Compound & Space group & Case & Theory & Remark & Result & observed \\
\hline
tetragonal CsO$_2$ & - & (001) plane strained biaxially by -2.4% & DFT-r2SCAN & without LO-TO splitting & highest optical phonon frequency at Γ 1191 1/cm & unstrained CsO2 (I4/mmm): highest zone-centre phonon = 1136 cm⁻¹ (single crystal, Raman) \\
RbBe$_2$BO$_3$F$_2$ & R32 & - & mBJ & - & hole eff. mass (directional harmonic avg.) 3.709 mₑ & - \\
paraelectric SbSI & Pnma & +1.2% axial strain in the [010] direction & HSE06@PBE & - & computed direct gap E$_g$,dir 2.417 eV & unstrained SbSI (paraelectric, Pnma): smallest direct gap = 1.88 eV (along c, 298 K, E parallel to c, absorption edge) \\
Ba$_3$Zr$_2$NbO$_9$ & P4/mmm & - & DFT-PBEsol & - & ΔH$_f$ -3.27 eV per atom & - \\